Simulation summary

r2SCAN+rVV10 gives LuCr2AlO6 (R3) (on the lattice of ScCr2AlO6) a highest spin moment of any atom of 2.546 μB.
r2SCAN gives hexagonal neptunium trifluoride (NpF$_3$) (P6$_3$/m) a highest spin moment of any atom of 3.518 μB.
TASK predicts that rhombohedral CaCoF$_6$ (R$\bar{3}$m) (in the unit cell of BaCoF$_6$) has a highest spin moment of any atom of 3.530 μB.
HSE06 gives monoclinic H$_4$MnO$_2$Cl$_2$ (C2/m) (uniaxially strained by +1.5% along [001]) (remark: not the ground state) a highest spin moment of any atom of 4.594 μB.
HSE06 predicts that triclinic Cu$_2$SnSiF$_{12}$ (P$\bar{1}$) has a highest spin moment of any atom of 0.872 μB.
LDA predicts that Ba2FeNbO6 (Fm-3m) has a highest spin moment of any atom of 3.752 μB.
PBEsol+U gives PdF2-type nickel fluoride (Pa$\bar{3}$) (spin arrangement: tetrahedral) a highest spin moment of any atom of 1.730 μB and an energy measured from the state obtained with initially parallel spins of -14.41 meV per Ni atom. When NiF2 (P42/mnm) is measured, the ordered moment is 1.99 μB (for Ni, at a low temperature).
optB86b-vdW gives Ba2MnO3 (P-3m1) (at 16 GPa) a highest spin moment of any atom of 4.367 μB.
r2SCAN gives trigonal SrRuFeO$_6$ (P$\bar{3}$1c) (under biaxial strain of -4.5% in the (0001) plane) (remark: doubtful: two programs disagree under PBEsol) a highest spin moment of any atom of 2.420 μB and a strain energy of 44.01 meV atom⁻¹.
AM05+U predicts that hexagonal neptunium trichloride (NpCl$_3$) (P6$_3$/m) (uniaxial [0001] strain of +1.5%, laterally clamped) has a highest spin moment of any atom of 4.043 μB, a strain energy of 0.972 meV atom⁻¹ and an axial stress under uniaxial loading (tensile positive) of 1.005 GPa.
r2SCAN0 gives monoclinic FeBi$_2$F$_8$ (C2/m) (under biaxial strain of +1% in the (001) plane) a highest spin moment of any atom of 3.631 μB.
PBEsol+SOC gives tetragonal Li$_2$MnCl$_4$ (I$\bar{4}$) (↑↑↓ spin order) a highest spin moment of any atom of 4.334 μB, a largest single-atom μ$_{orb}$ (magnitude) of 0.004 μB and an E − E(FM start) of -1.126 meV per Mn atom.